First-principles data

According to HSE06, tetragonal GaCsF₄ [#141] has an average volume per atom of 24.6 Å^3/atom. At the PBE level, Si(TeO3)2 [P21/c] shows an average volume per atom of 14.6 Å^3/atom. According to r2SCAN, NaBe2(BO3)F2 [P321] has an average volume per atom of 11.2 Å^3/atom. Experimentally, NaBe2(BO3)F2 (C2) has a volume of 10.66 Å³/atom (diffraction). According to r2SCAN+rVV10, trigonal Pb₂SeF₂ [#164] has an average volume per atom of 21.8 Å^3/atom. According to r2SCAN+rVV10, tetragonal Pb₂BaIF₅ [#129] has an average volume per atom of 19.8 Å^3/atom. According to r2SCAN+rVV10, monoclinic Ac₄Te₅S [#11] has an average volume per atom of 35.7 Å^3/atom. At the r2SCAN level, AgTcCl6 [P-1] shows an average volume per atom of 23.3 Å^3/atom. According to r2SCAN, NaReO4 [F-43m] has an average volume per atom of 32.6 Å^3/atom.